{"compound": "W4ZnGeC2", "space_group": "P-6m2", "method": "PET-OMAD-S (machine-learned potential)", "formation energy [eV per atom]": 0.1}
{"compound": "Rb3CuI2", "space_group": "Immm, No. 71", "system": "under biaxial strain of +1.5% in the (001) plane", "method": "LDA", "volume [Å³ per atom]": 44}
{"compound": "ordered WSi0.5Ge0.5", "space_group": "P2/m, No. 10", "method": "HSE", "volume [Å³ per atom]": 15}
{"compound": "AlAsO4", "space_group": "Cmmm, No. 65", "method": "LDA", "calculated smallest direct gap [eV]": 1.557}
{"compound": "InGa2P2As", "space_group": "I-4m2, No. 119", "method": "SCAN0", "calculated band gap [eV]": 2.4}
{"compound": "CsRbCa2Sb2", "space_group": "P4mm, No. 99", "system": "at the lattice parameters of CsRbCa2Bi2", "method": "WC", "calculated smallest direct gap [eV]": 1.477}
{"compound": "ordered In0.5Ga0.5Bi", "space_group": "I-42d, No. 122", "method": "r²SCAN", "lowest optical phonon at the zone centre (negative if imaginary) [cm⁻¹]": 28.06}
{"compound": "Ba2N", "space_group": "P4/nmm, No. 129", "method": "optPBE-vdW", "remark": "doubtful", "density of states within about 0.2 eV of the Fermi level [states/eV per atom]": 0.575}
{"compound": "CS14", "space_group": "R-3m", "method": "RS-DDH", "calculated band gap [eV]": 4.5}
{"compound": "Pb4S2SeTe", "space_group": "C2/m", "method": "LDA", "volume [Å³ per atom]": 27}
{"compound": "In2GaAl2As5", "space_group": "I-4m2", "method": "r²SCAN", "mean electron effective mass [electron masses]": 0.07}
{"compound": "SiBiSe3", "space_group": "P-31m", "method": "r2SCAN+D3(BJ)", "volume [Å³ per atom]": 27}
{"compound": "Ag2AlInSeS3", "space_group": "P1, No. 1", "method": "SevenNet-0+D3(BJ) (machine-learned potential)", "shear modulus (Hill average) [GPa]": 13.50, "Young's modulus (Hill average) [GPa]": 37.53, "highest zone-centre vibration of the computed cell [cm⁻¹]": 405.8, "energy of mixing from Ag2In2SeS3 and Ag2Al2SeS3 in the C2 structure [meV/atom]": 3.504, "Poisson's ratio (Hill average)": 0.390, "longitudinal speed of sound in a polycrystal [km/s]": 3.979}
{"compound": "SiO2", "space_group": "P2_1/c, No. 14", "system": "under biaxial strain of -2.4% in the (001) plane", "method": "HISS", "calculated smallest direct gap [eV]": 8.673, "measured": "unstrained SiO2 (P42/mnm): optical gap 8.75 eV (single crystal, 290 K, optical absorption threshold)"}
{"compound": "VPd2Ag", "space_group": "I4/mmm", "system": "on the lattice of VPd2Cu", "method": "r²SCAN", "density of states within about 0.4 eV of the Fermi level [states/eV per atom]": 0.609, "largest spin moment on one atom [μB]": 1.937}
{"compound": "Rb2TiBr6", "space_group": "I4/m, No. 87", "method": "evGW0@r2SCAN", "calculated band gap [eV]": 4.2}
{"compound": "Hf3S2Se3Te", "space_group": "P3m1, No. 156", "system": "under biaxial strain of -1.6% in the (0001) plane", "method": "LDA", "density of states within about 0.2 eV of the Fermi level [states/eV per atom]": 0.187, "energy relative to the unstrained cell [meV/atom]": 5.310, "mean in-plane stress, positive in tension [GPa]": -2.518}
{"compound": "AlInGa4PAs5", "space_group": "Pmm2, No. 25", "method": "r²SCAN", "volume [Å³ per atom]": 23}
{"compound": "Sr3AlO", "space_group": "Pm-3m, No. 221", "system": "at the lattice parameters of Sr3InO", "method": "HSEsol", "density of states within about 0.2 eV of the Fermi level [states/eV per atom]": 0.436}
{"compound": "PbCd4Se5", "space_group": "Imm2", "system": "+1.8% shear strain between [100] and [010]", "method": "DD-RSH-CAM+SOC", "calculated smallest direct gap [eV]": 2.401}
{"compound": "ordered Ge0.375Si0.625", "space_group": "R3m, No. 160", "method": "GGA-PBEsol", "lowest optical phonon at the zone centre (negative if imaginary) [cm⁻¹]": 65.81}
{"compound": "D019 WCo3", "system": "-3% [0001] uniaxial strain", "method": "HSE", "remark": "doubtful", "volume [Å³ per atom]": 11, "measured": "unstrained WCo3 (P63/mmc): volume 11.69 Å³/atom (diffraction)"}
{"compound": "GeS2", "space_group": "P3_121, No. 152", "system": "under biaxial strain of +0.75% in the (0001) plane", "method": "r²SCAN", "lowest optical phonon at the zone centre (negative if imaginary) [cm⁻¹]": 52.84}
{"compound": "L12 TiPt3", "space_group": "Pm-3m", "system": "-2% uniaxial strain along [111]", "method": "MGGAC", "density of states within about 0.2 eV of the Fermi level [states/eV per atom]": 0.338, "mean Fermi velocity [10⁵ m/s]": 2.796}